{"formula": "MeOH adsorbed on fluorinated α-Al2O3(0001), with 15.3 bridging F per nm²", "case": "intact molecule, surface coverage 0.73 nm^-2", "xc": "r2SCAN+rVV10", "remark": "not checked against measurements", "E_ads (negative for stable adsorption) [eV]": -0.25}
{"formula": "gas-phase dissociative electron attachment e⁻ + MoOCl(NEt2) → MoCl(NEt2)⁻ + O", "xc": "r2SCAN-D4//ωB97X-D3(BJ)", "remark": "not checked against measurements; a ground state's spin is unsure", "minimum energy thermochemically required for the reaction at 0 K [eV]": 5.62}
{"formula": "F occupying the oxygen site in amorphous 2:1:3 In-Ga-Zn oxide", "case": "charge -1, as a fluoride ion, with two electrons trapped near it, with F bonded to Ga at 1.88 Å, Zn at 2.12 Å", "xc": "r²SCAN", "remark": "a learned potential made the glass; in a larger cell the conduction band may take its electrons", "highest local vibrational mode frequency of the defect (harmonic, frozen host) [cm-1]": 437, "atoms-in-molecules (AIM) charge on that fluorine atom [e]": -0.80}
{"formula": "amorphous mixed oxide of indium, gallium and zinc in the atomic proportions 2:1:1", "case": "In atom (bonded to 5 O; to 6 O without the defect; 2.46 Å from the defect) at an O vacancy holding one H (charge -1; as H on metal; the missing O was bonded to 2 In and 2 Zn; nearest metals Zn at 1.5 Å, Zn at 2.1 Å, In at 2.5 Å, In at 2.5 Å and In at 2.9 Å)", "xc": "r²SCAN", "remark": "not checked against measurements; a learned potential made the glass; it may ionize in a larger cell; metals trap two of the electrons, and in HSE06 such forms are almost never as stable as charge +1; includes a lasting rearrangement of the glass; without the cell's charged background, about 0.2 eV higher per unit of positive charge; with the core hole its sign may differ", "In 1s binding energy shift without final-state effects, relative to the In average in the defect-free film [eV]": 0.19, "initial-state chemical shift of the In 1s XPS binding energy from the same atom's defect-free value [eV]": 0.27}
{"formula": "vapor-phase ligand metathesis of MoF6 with AlCl3 giving MoClF5 and AlCl2F", "xc": "ωB97X-D3(BJ)", "distance between the newly bonded Mo and Cl atoms in the first product [Å]": 2.24, "BO_Mayer(Mo–Cl) of the new bond in product 1": 1.19, "q_Hirshfeld(Mo) in product 1 [e]": 1.06, "new Al–F bond length in the second product [Å]": 1.64, "MBO of the newly formed Al–F bond in product 2": 1.15, "q_Hirshfeld(Al) in product 2 [e]": 0.64}
{"formula": "amorphous Si3N4 with 4.3 NH2 and 4.3 NH per nm²", "case": "reaction Mo(CO)6 → MoC6O6(NH2)* (in which the surface's Si-N bond parts, with what it took from the surface in brackets) at a full inhibitor layer of butanoic acid (bound by nPrCOOH + NH2* → C4H7O2* + NH3; 4.3 per nm²), 1.16 nm² cell", "xc": "r2SCAN+rVV10", "remark": "not checked against measurements; its edge-sharing tetrahedra may be unusually reactive; one patch of a glass that a learned potential made; the slab has a lower form", "ΔE_rxn (separated reactants → adsorbed products) [eV]": 0.58}
{"formula": "free-standing ZrO2 slab (parent phase: polar orthorhombic Pca21, orientation: (010), cation layers: 7)", "case": "polar along c, both faces bare", "xc": "r2SCAN+rVV10", "remark": "not checked against measurements", "average Bader charge per cation in cation layer 7 from the higher-E_vac surface [e]": 2.58}
{"formula": "zinc blende GaAs", "case": "Ga-site vacancy paired with an As-site vacancy, global-minimum configuration found for each charge state", "xc": "r²SCAN", "defect relaxation volume for q = 0 [Å3]": 0.3, "dE_f/dε for biaxial strain in the (001) plane, tension positive, q = 0 [meV/%]": -1, "strain derivative of the defect formation energy for uniaxial stress along [110] (tensile strain positive), charge state 0, minimum over defect orientations [meV/%]": -15, "highest slope of formation energy vs. tensile strain among defect orientations, uniaxial stress along [110], charge 0 [meV/%]": 14}
{"formula": "4H-SiC", "case": "C-site O paired with Si-site B, global-minimum configuration found for each charge state", "xc": "DD-r2SCAN", "remark": "not checked against measurements", "relaxation volume of the defect with charge +1, electron chemical potential at the VBM [Å3]": -6.5, "trace of the relaxation volume tensor for q = +1, E_F at the CBM [Å3]": -6.1, "formation energy shift per percent of tensile biaxial (001) strain, q = +1, at E_F = E_V [meV/%]": 83, "dE_f/dε for uniaxial stress ∥ [100] (ε > 0 in tension, q = +1, E_F = E_VBM, min. over orientations) [meV/%]": -12, "formation energy change per unit tensile strain under [100] uniaxial stress, highest value over orientations, q = +1, E_F at the valence band maximum [meV/%]": 122}
{"formula": "process MoCl4(NH2)(g) + e⁻ → MoCl3(NH2)(g) + Cl⁺(g) + 2e⁻", "xc": "CCSD(T)//ωB97X-D3(BJ)", "remark": "not checked against measurements; some of this molecule's thresholds have a large triples correction", "minimum energy thermochemically required for the reaction at 0 K [eV]": 15.41}
{"formula": "adlayer of Cp on Mo(111)", "case": "lateral cell area: 1.55 nm²", "xc": "rev-vdW-DF2", "remark": "not checked against measurements", "E_f per adsorbate at 5.2 nm⁻² (average, referenced to CH4(g) and H2(g)) [eV]": 4.93}
{"formula": "aqueous-phase Si–N bond breaking by H3PO4 in silicon nitride modeled by the Si(NH2)F2-NH2 cluster", "case": "associative attack at 1 molar etchant, with 3 more water molecules included explicitly", "xc": "ωB97M-V/C-PCM//B3LYP-D4", "remark": "this method missed its lab check", "relative Gibbs energy of intermediate 4 (adduct, 25 °C, separated reactants taken as zero) [kJ mol⁻¹]": -49.6, "Gibbs free energy of TS4 (Si–O bond formation) relative to the separated reactants at 25 °C [kJ mol⁻¹]": -29.6, "Gibbs free energy at 25 °C of adduct intermediate Int5 referenced to the infinitely separated reactants [kJ mol⁻¹]": -68.1, "ΔG(INT6) vs. separated reactants (adduct, 25 °C) [kJ mol⁻¹]": -96.5, "Gibbs free energy of TS6 (Si-N bond cleavage) relative to the separated reactants at 25 °C [kJ mol⁻¹]": -36.8, "Gibbs free energy change from the separated reactants to the product complex at 25 °C [kJ mol⁻¹]": -98.4}
{"formula": "perovskite SrTiO3 with 1 Ta for Ti and 1 N for O in 8 formula units", "case": "lowest arrangement found, stress-free, space group P1, pseudocubic axes a ≤ b ≤ c, single domain at 0 K and fixed strain", "xc": "PBEsol", "remark": "the same calculation in r2SCAN+rVV10 missed its lab check; a very soft mode makes the permittivity uncertain along one axis; the cell is polar, so this may be a frozen ferroelectric's response; omits the quantum motion that keeps real SrTiO3 non-polar", "mean zero-frequency dielectric permittivity ε(0)": 201, "a-axis static dielectric constant": 279, "b-axis static dielectric constant": 216, "c-axis static dielectric constant": 107}
{"formula": "gas-phase reaction CH3CH2SH + Si(NH2)4 → NH3 + Si(NH2)3(SCH2CH3)", "case": "second reactant: a molecular model of an amino group; surface modeled: silicon nitride", "xc": "r2SCAN-D4//ωB97X-D3(BJ)", "remark": "not checked against measurements", "Δ_rH(298 K) [kJ mol⁻¹]": 5.7}
{"formula": "InGaZnO4", "sg": "P2/m", "case": "Si on Ga's site next to a vacancy of O, with its cations ordered, on the O site with 2 Ga + 2 Zn neighbours at a mean 1.99 Å, net spin 1 μB at charge +2 and 0 μB at charge +1, in a metastable form at charge +2", "xc": "HISS", "remark": "one charge is never the lowest (negative U); the pair isn't bound at some charges; such values missed their lab check", "vertical optical emission energy, conduction band to defect, charge +2 before capture [eV]": 0.33, "optical ionization energy (vertical) for electron detrapping from charge +1 [eV]": 3.14, "vertical emission energy for recombination of a valence band hole with the defect in charge state +1 [eV]": 0.90, "vertical optical transition energy for hole ionization at q = +2 [eV]": 3.72}
{"formula": "Ni_3 on ML 1T-HfS2", "case": "minimum-energy piled-up or vertical arrangement", "xc": "r2SCAN+rVV10", "minimum Ni-Ni interatomic distance in the cluster [Å]": 2.30, "d_min(S_surf) [Å]": 2.13, "cluster charge by Bader (QTAIM) partitioning [e]": 0.51, "net Hirshfeld spin moment of the cluster [μ_B]": 2.2, "cluster adhesion energy referenced to the unrelaxed gas-phase cluster in its supported shape (positive means bound) [eV]": 5.16}
{"formula": "Ga5Pd13", "sg": "#12", "case": "relaxed using the r2SCAN functional, b the shortest axis and a the longest", "xc": "r2SCAN with spin–orbit coupling + Boltzmann transport with a constant mean free path", "remark": "the same calculation in r2SCAN missed its lab check", "295 K ordinary Hall coeff. (low field, avg. over directions, − for electrons, + for holes) [×10⁻¹⁰ m³/C]": -2.33}
{"formula": "B19 AuCd", "sg": "Pmma", "case": "r2SCAN structure, axes b < a < c", "xc": "PBEsol + Boltzmann transport with a constant mean free path", "remark": "the same calculation in r2SCAN missed its lab check; the mean Hall coefficient's sign depends on the scattering that is assumed", "ordinary R_H at 295 K (H ∥ a, low-field limit, negative if electron-like) [×10⁻¹⁰ m³/C]": 0.616, "ordinary R_H (B ∥ b, B → 0, 295 K) [×10⁻¹⁰ m³/C]": -0.189, "low-field ordinary Hall coefficient R_H at 295 K for B ∥ c [×10⁻¹⁰ m³/C]": 0.437, "295 K ordinary Hall coeff. (low field, avg. over directions, − for electrons, + for holes) [×10⁻¹⁰ m³/C]": 0.288}
{"formula": "an extra O atom in amorphous Ta50C25N25", "case": "in one cell, at the most stable site, with nearby atoms Ta 2.11, Ta 2.13, Ta 2.14, Ta 2.38 Å away", "xc": "r²SCAN", "remark": "a most stable site has a host atom moved to another place, and a lower one may have been missed; a learned potential made the glass", "AIM charge of O [e]": -1.31, "approx. partial volume V_O [Å3]": -0.7, "greatest distance moved by a host atom (one of the nitrogen atoms) [Å]": 2.55}
{"formula": "reaction HCl + Si(OH)2(OSiH3)2 → SiH3(OH) + SiCl(OH)2(OSiH3) in aqueous solution", "case": "non-ionized species at 1 mol·L⁻¹ in pure water, solvent not modeled explicitly", "xc": "PBE0-D3(BJ)/SMD//B3LYP-D4", "remark": "checked against only a few measurements", "free energy of reaction ΔG_r (T = 25 °C) [kJ mol⁻¹]": 13.5}
{"formula": "bare Si(111), with adatoms and rest atoms (2×2)", "case": "Hf atom (in Cl3Hf; bonded to 3 Cl, and to 2 Si of the surface) of reacted HfCl4 (split into Cl3Hf (on Si) and Cl (on Si)), coverage 0.65 per nm²", "xc": "PBEsol ΔSCF on r2SCAN+rVV10 geometries", "remark": "not checked against measurements; the real surface's full reconstruction is left out; other products may be lower; less sure, as electrons probably drifted into a level that the hole pulls down; less sure for a transition metal in a compound", "hafnium 4f7/2 core-electron binding energy shift (ΔCEBE) from Hf bonded to 4 Cl in gaseous HfCl4 [eV]": -3.19}
{"formula": "gallium-doped wurtzite Al0.75Sc0.25N (16.7% of cation sites)", "case": "(0001) film, ε_xx = ε_yy = -1%, single SQS cell (Al28Sc12Ga8N48)", "xc": "r2SCAN+rVV10", "average AIM (Bader) charge of Al [e]": 2.50, "average AIM (Bader) charge of Ga [e]": 1.65, "average AIM (Bader) charge of Sc [e]": 1.88, "average AIM (Bader) charge of N [e]": -2.20}
{"formula": "SiBrI3(a) → SiI3(a) + Br(a) on the Si-terminated (111) face of TiSi2, Strukturbericht C54", "xc": "r2SCAN+rVV10//rev-vdW-DF2", "remark": "not checked against measurements", "reaction energy E_rxn, non-interacting separate adsorbates [eV]": -1.05}
{"formula": "gaseous SCl3", "case": "name: sulfur trichloride", "xc": "ωB97X-D3(BJ)", "ω_1 (harmonic, 6 modes in ascending order) [cm-1]": 135, "ω_2 (harmonic, 6 modes in ascending order) [cm-1]": 200, "ω_3 (harmonic, 6 modes in ascending order) [cm-1]": 204, "ω_4 (harmonic, 6 modes in ascending order) [cm-1]": 271, "ω_5 (harmonic, 6 modes in ascending order) [cm-1]": 352, "ω_6 (harmonic, 6 modes in ascending order) [cm-1]": 559}
{"formula": "[Ca(SO4)(H2O)5] in aqueous solution", "case": "distorted pentagonal bipyramidal, singlet, ligand bound by 2 sulfuryl O; ligand, in any protonation state: sulfate", "xc": "B3LYP-D4/C-PCM with no outer waters", "highest harmonic frequency [cm-1]": 3850}
{"formula": "reaction SiOC(CH3)(CHC(CH3)(O))* → acac* + Si* on Si-terminated MnP-type RhSi(011) (axes b < a < c)", "case": "acac: acetylacetonate", "xc": "harmonic transition-state theory on rev-vdW-DF2", "remark": "this method missed its lab check on barriers", "log10 k_f(200 °C) in s⁻¹": 4.7, "log10 k_f(300 °C) in s⁻¹": 6.3, "log10 k_f(400 °C) in s⁻¹": 7.5, "log10(k_rev/s⁻¹) at 300 °C, per site at unit coverages": 7.9}
{"formula": "Au diffusion in bulk fcc Cu", "xc": "r²SCAN", "remark": "this method missed its lab check", "E_m(Au_Cu–V_Cu) [eV]": 0.81}
{"formula": "CdTe", "sg": "#216", "case": "slip by 1/2[1-10] on (111), shuffle set, free-electron concentration of 2×10²⁰ cm⁻³", "xc": "HSE06 on r2SCAN geometries", "remark": "not checked against measurements", "unstable SFE with out-of-plane relaxation only [mJ/m²]": 494}
{"formula": "In9Ir2Ba", "sg": "#191", "xc": "r²SCAN", "cell length a [Å]": 8.921, "unit-cell edge length c [Å]": 4.331, "measured": "a = 8.855, c = 4.27 Å (293 K, diffraction)"}
{"formula": "(CH3)3CNH surface species on an WSi2(112) slab (tetragonal, Si-terminated)", "xc": "rev-vdW-DF2", "remark": "this method missed its lab check", "E_f [CH4(g)/NH3(g)/H2(g) reference] [eV]": 1.33}
{"formula": "substitutional ruthenium on an tantalum site in a-Ta4N", "case": "averaged over the different sites", "xc": "r²SCAN", "remark": "not checked against measurements; a learned potential made the glass", "substitutional energy with respect to bulk ruthenium and bulk tantalum [eV]": 0.09}
{"formula": "reaction of [Co(H2O)6]²⁺ with C2O4²⁻ in water to give [Co(C2O4)(H2O)4] and 2 H2O", "case": "ligand, in any protonation state: oxalate", "xc": "ωB97M-V/SMD//B3LYP-D4 with 12 explicit outer waters", "remark": "this method missed its lab check; the method's mean absolute error on like measurements is 1.8 log units", "log stability constant (log₁₀ K) at 25 °C": 8.5, "standard reaction Gibbs energy at 25 °C [kJ mol⁻¹]": -48.8}